{"compound": "LiI", "space_group": "Fm-3m", "method": "r²SCAN0", "remark": "without LO-TO splitting", "highest zone-center phonon [cm⁻¹]": 123, "experimental value": "LiI (Fm-3m): highest zone-centre phonon 144 cm⁻¹ (film, far-infrared transmission)"}